Calculated properties

| crystal | symmetry | case | method | result | measured |
|---|---|---|---|---|---|
| keithconnite (Pd<sub>20</sub>Te<sub>7</sub>) | - | - | GGA-PBEsol | cell length a 11.81 Å; c lattice constant 11.17 Å | a = 11.45, c = 11.4 Å (keithconnite, trigonal) |
| Ca<sub>2</sub>Pt<sub>3</sub>Cu | R-3m | - | r²SCAN | cell length a 5.476 Å; c lattice constant 12.49 Å | - |
| CaLa<sub>2</sub>Ag<sub>6</sub> | P6/mmm | - | r²SCAN | cell length a 8.284 Å; c lattice constant 3.683 Å; mass density 7.322 g/cm3; average nearest-neighbor distance 2.937 Å; min. internuclear distance 2.746 Å | - |
| ZnGeAs2 | P-4m2 | Si substituting for Ge, 1 in 8 | r²SCAN | cell length a 3.969 Å; c lattice constant 5.684 Å; mean dopant-site bond length (CN = 4) 2.396 Å; relative change in volume per atom -0.618 % | - |
| CsBiN | C2/m | point defect C<sub>N</sub>, site fraction 1/8 | r²SCAN | cell length a 9.458 Å; lattice parameter b 5.435 Å; c lattice constant 9.645 Å; average distance from the dopant site to its nearest neighbor 1.170 Å; relative change in volume per atom 4.411 % | - |
| Y6PdCu5 | Cmmm | Mn substituting for Cu (site 2 of 3), 1 in 15 | r²SCAN | cell length a 4.918 Å; lattice parameter b 14.78 Å; c lattice constant 6.956 Å; mean dopant-site bond length (CN = 14) 3.188 Å; relative change in volume per atom 0.799 % | - |
| NbW2S3Se3 | P3m1 | - | r2SCAN+D3(BJ) | cell length a 3.285 Å; c lattice constant 18.88 Å | - |
| InGaSb2 | Pm | - | r²SCAN | cell length a 7.787 Å; lattice parameter b 4.484 Å; c lattice constant 11.01 Å | - |
| B2 LaAg | - | - | r²SCAN | cell length a 3.815 Å | a = 3.792 Å (1.8 K, neutron diffraction) |
| Au<sub>7</sub>Ag<sub>3</sub>Sn<sub>2</sub> | P2/m | point defect In<sub>Sn</sub>, site fraction 1/4 | r²SCAN | cell length a 3.974 Å; lattice parameter b 4.099 Å; c lattice constant 14.71 Å; mean dopant-site bond length (CN = 8) 2.852 Å; relative change in volume per atom -0.301 % | - |
| Zn<sub>3</sub>Se<sub>2</sub>Te | P6<sub>3</sub>mc | point defect S<sub>Te</sub>, 16.7% S doping | HSE | cell length a 4.101 Å; c lattice constant 20.19 Å; mean dopant-site bond length (CN = 4) 2.368 Å; relative change in volume per atom -2.135 % | - |
| orthorhombic magnesium silicon nitride | Pna2<sub>1</sub> | point defect Mo<sub>Si</sub>, site fraction 1/8 | r²SCAN | cell length a 5.365 Å; lattice parameter b 6.493 Å; c lattice constant 5.008 Å; mean dopant-site bond length (CN = 4) 1.975 Å; relative change in volume per atom 3.074 % | - |
| La<sub>2</sub>FeCoO<sub>6</sub> | R-3 | point defect Pb<sub>Co</sub>, site fraction 1/4 | r²SCAN | cell length a 5.574 Å; c lattice constant 13.45 Å; mean dopant-site bond length (CN = 6) 2.152 Å; relative change in volume per atom 5.139 % | - |
| In3Te4 | R-3m | Ti substituting for In (site 2 of 2), 1 in 12 | r2SCAN+D3(BJ) | cell length a 4.270 Å; c lattice constant 40.70 Å; mean dopant-site bond length (CN = 6) 2.848 Å; relative change in volume per atom -1.023 % | - |
| KCeSiS4 | P21/m | N substituting for S (site 2 of 3), 12.5% N | GGA-PBEsol | cell length a 6.270 Å; lattice parameter b 6.441 Å; c lattice constant 8.491 Å; average distance from the dopant site to its nearest neighbor 1.691 Å; relative change in volume per atom -4.565 % | - |
| Ga<sub>7</sub>AlP<sub>6</sub>As<sub>2</sub> | Cmm2 | point defect B<sub>Ga</sub> (site 5 of 5), 7.14% B doping | HSE | cell length a 7.732 Å; lattice parameter b 7.731 Å; c lattice constant 10.89 Å; mean dopant-site bond length (CN = 4) 2.069 Å; relative change in volume per atom -3.264 % | - |